Simulation summary

HSE12 run on MoSi2-type Au2Al, (001)-plane biaxial strain: +1% finished: DOS near E_F (about ±0.2 eV) = 0.205 states/eV per atom, average v_F = 13.40 10⁵ m/s, strain-induced change in total energy = 1.848 meV atom⁻¹, avg. in-plane stress (+ = tension) = 1.732 GPa
DFT (PBEsol) run on BaCaIn2N2 in Imma finished: lowest zone-centre optic mode frequency (negative when imaginary) = -87.60 cm⁻¹
HSE06 hybrid DFT run on CaZnSn in P4/nmm finished: DOS near E_F (about ±0.2 eV) = 0.144 states/eV per atom
HSE06 hybrid DFT run on BaPd2Sn2 in C2/m finished: DOS near E_F (about ±0.2 eV) = 0.445 states/eV per atom
rev-vdW-DF2 run on MoN in P63/mmc, uniaxial strain ε = +1% along [0001] finished: DOS near E_F (about ±0.2 eV) = 0.388 states/eV per atom, strain-induced change in total energy = 1.909 meV atom⁻¹, axial stress under uniaxial loading (tensile positive) = 6.413 GPa
r2SCAN+SOC run on YZrCu2In2 in P-6m2 finished: theoretical bandgap energy = 0.0 eV
HSE06 hybrid DFT run on Sn2Sb2STe4 in P-3m1 (remark: doubtful: it includes the strain energy of another functional's geometry) finished: formation energy per atom = -0.2 eV/atom
HSE06 hybrid DFT run on GdGa3O6 in R3, uniaxial strain ε = -2.4% along [0001] finished: volume = 11 Å³ per atom
HSE06 hybrid DFT run on La3ZnN in P4/mmm finished: DOS near E_F (about ±0.2 eV) = 0.766 states/eV per atom
r2SCAN meta-GGA run on BaCuZnIn in R3m finished: formation energy per atom = -0.2 eV/atom
r2SCAN meta-GGA run on CuAu2Zn in P4/mmm finished: volume = 15 Å³ per atom
DFT-LDA run on PbTe in P63/mmc, uniaxial strain ε = +1.6% along [11-20] (remark: without LO-TO splitting) finished: maximum zone-center phonon frequency (no LO-TO splitting) = 111 cm⁻¹ [lab value: unstrained PbTe (rocksalt, Fm-3m): highest zone-centre phonon 31.46 cm⁻¹ (296 K, inelastic neutron scattering)]
r2SCAN meta-GGA run on zinc-blende AlN finished: average lattice thermal conductivity at 300 K = 306.7 W/mK, mean phonon thermal conductivity κ_ph at 300 K, excluding phonon-isotope scattering = 307.2 W/mK [lab value: AlN (hexagonal, P63mc): thermal conductivity 285 W/(m K)]
DFT-LDA run on Cu2CdSiS2Te2 in C2 finished: formation energy per atom = -0.4 eV/atom
MACE-MPA-0 (machine-learned potential) run on ordered Ta1.5Nb0.5Ru in Amm2 finished: formation energy per atom = -0.3 eV/atom
HSE06 hybrid DFT run on La6CoO12 in R-3 finished: theoretical bandgap energy = 1.4 eV